First-principles data

According to PET-OMAD-S (machine-learned potential), Cs4InCuAs2 in No. 12 (remark: without LO-TO splitting) has a highest-frequency Γ mode without LO–TO splitting of 246 cm^-1.
At the PET-OMat-S (machine-learned potential) level, Hf2Pd3Si4 in No. 164 (remark: without LO-TO splitting) shows a highest-frequency Γ mode without LO–TO splitting of 303 cm^-1.
At the SevenNet-0 (machine-learned potential) level, Co8Pd3 in No. 12 (remark: without LO-TO splitting) shows a highest-frequency Γ mode without LO–TO splitting of 227 cm^-1.
According to PET-MAD-S 1.6 (machine-learned potential), Ta3In2Te6 in No. 155 (remark: without LO-TO splitting) has a highest-frequency Γ mode without LO–TO splitting of 208 cm^-1.
At the WC level, antiperovskite Ba3SnO in Pm-3m (+1.5% uniaxial strain along [001]) (remark: without LO-TO splitting) shows a highest-frequency Γ mode without LO–TO splitting of 190 cm^-1.
According to PBEsol+D3(BJ)-ATM, ZrB12 in Fm-3m (remark: without LO-TO splitting) has a highest-frequency Γ mode without LO–TO splitting of 1123 cm^-1. Experimentally, it has a highest zone-centre phonon of 1090 cm⁻¹ (single crystal, polarised Raman scattering).
According to PET-OMAD-S (machine-learned potential), ordered In2.5Ga0.5NAs2 in No. 8 (remark: without LO-TO splitting) has a highest-frequency Γ mode without LO–TO splitting of 485 cm^-1.
According to MACE-MPA-0 (machine-learned potential), Ca3TaO6 in No. 12 (remark: without LO-TO splitting) has a highest-frequency Γ mode without LO–TO splitting of 676 cm^-1.